DFT results

formula, space group, functional, result, lab value
lithium orthoniobate (Li3NbO4), I-42m, "r2SCAN, at 300 K with vibrations", vibrationally corrected r²SCAN volume at 300 K 11.59 Å^3/atom, "Li3NbO4 (C2/m): volume = 9.39 Å³/atom (20 K, diffraction)"
Mg4TeSe3, Pmn21, r2SCAN+rVV10, E_form -1.33 eV per atom, -